Simulation summary

We ran PBE on cubic TiBaO3 (Pm-3m) (under uniaxial strain of +4.5% in the [001] direction) and found that its atomic volume is 13.5 Å³ per atom. Experimentally, unstrained TiBaO3 (Pm-3m) has a volume of 12.89 Å³/atom (diffraction).

When HfSiO4 (I4_1md) (at a pressure of 15 GPa) is calculated with MACE-MPA-0 (machine-learned potential), the atomic volume is 9.7 Å³ per atom. Experiment gives HfSiO4 (I41/amd) at ambient pressure a volume of 10.73 Å³/atom (diffraction).

We ran EAM (force field) on AlPtMo6 (Pm-3) (under uniaxial strain of -1% in the [001] direction) and found that its atomic volume is 16.1 Å³ per atom.

We ran CHGNet 0.3.0 (machine-learned potential) on PbSb2O6-type SrSb2O6 (P-31m) and found that its atomic volume is 14.9 Å³ per atom. As measured, it has a volume of 14.35 Å³/atom (294 K, diffraction).

When V2GdLaO6 (P4/mmm) (at a pressure of 4 GPa) is calculated with SevenNet-0 (machine-learned potential) (remark: not the ground state), the atomic volume is 11.9 Å³ per atom.

We ran r²SCAN+rVV10 on Ti3Ir3GeSi2 (P-62m) and found that its atomic volume is 14.7 Å³ per atom.

When Zn2MgS3 (Cc) is calculated with SevenNet-l3i5 (machine-learned potential), the atomic volume is 21.2 Å³ per atom.

When orthorhombic tridymite (SiO2) (C222_1) is calculated with MACE-MPA-0 (machine-learned potential), the atomic volume is 15.8 Å³ per atom. Experimentally, it has a volume of 15.08 Å³/atom (diffraction).

We ran PBE on Zr2HfCN2 (P3m1) and found that its atomic volume is 12.4 Å³ per atom.

When Sn2Cu2AgNi3 (Cmmm) is calculated with PBE, the atomic volume is 14.5 Å³ per atom.

We ran PBE+U on KCr2TiF11 (C2/m) and found that its atomic volume is 14.8 Å³ per atom.

We ran PBE on NaLaTi2O6 (P4/mmm) and found that its atomic volume is 11.9 Å³ per atom.